Simulation summary

formula & symmetry & theory & remark & result & lab value \\
\hline
Zr$_{8}$CoNi$_{3}$ & No. 89 & HSE06 & - & electronic density of states near the Fermi level (within about 0.4 eV) 0.769 states/eV per atom; maximum zone-centre phonon frequency ω$_{max}$ of the modelled cell 203.0 1/cm; ΔE$_{mix}$ vs. I4/mcm Zr$_{2}$Co and I4/mcm Zr$_{2}$Ni 5.230 meV per atom & - \\
ordered Hg$_{0.5}$Zn$_{0.5}$Se & No. 160 & r²SCAN & - & softest optical mode frequency at q = 0 (negative if unstable) 17.17 1/cm & - \\
CuAl & No. 10 & EAM (force field) & doubtful: it relaxed to a cell whose proportions differ from the given one's by over 8% & average volume per atom 14.5 Å³/atom & CuAl (C2/m): volume 14.03 Å³/atom (diffraction) \\
K2RuClBr5 & I4mm & PBEsol & - & electronic density of states near the Fermi level (within about 0.2 eV) 0.562 states/eV per atom; spin polarization around the Fermi energy -99.21 %; largest atomic spin magnetic moment 1.284 μB & - \\